monoclinic VAl (space group P2₁/m) by DFT-HSE06 → calculated band gap 0.0 eV
cubic FeNi₂Ge (space group Fm3̄m) by DFT-PBEsol → formation energy -0.2 eV per atom [measured: FeNi2Ge (alloy, Pm-3m): formation enthalpy = -103.2 kJ/mol (high-temperature direct reaction calorimetry)]
tetragonal Sr₂MnO₂F₂ (space group I4/mmm) by DFT-HSE06 (remark: not the ground state) → formation energy -3.0 eV per atom
GeMo3C3Sn (space group Amm2) by PET-OMat-S (machine-learned potential) → volume 16 Å³ per atom